hybrid DFT (HSE06) predicts that Zn2TiSnO6 (R3, rhombohedral) has a calculated energy band gap of 4.36 eV.
HSE06@PBE predicts that a sheet of As2O3 (P21/c) (1 layer) has a calculated energy band gap of 5.19 eV. Measurements on bulk As2O3 (phase not stated) find a band gap of 4.0 eV (approximate value).
HSE06@PBE gives WMo3TeS4Se3 (Pm, monoclinic) a calculated energy band gap of 1.27 eV.
DFT (PBE) gives the In2GaAs3(11-20) surface (P3m1, trigonal) (10.7 Å thick film) a calculated energy band gap of 0.67 eV.
DFT (PBE) predicts that the (110) surface of rock-salt ZrN (Fm-3m) (9.6 Å film) has a calculated energy band gap of 0.00 eV. In experiments on bulk ZrN (Fm-3m), the band gap is 0 eV (a metal, no gap).
HSE06@PBE predicts that the (11-20) surface of LiYNCl (R3m) (7.0 Å film) has a calculated energy band gap of 2.89 eV.
DFT (r2SCAN) predicts that Al5N2P2As (R3m, rhombohedral) has a calculated energy band gap of 0.00 eV.
DFT (r2SCAN) gives the orthorhombic BaCl2(001) surface (14.0 Å thick film) a calculated energy band gap of 5.78 eV.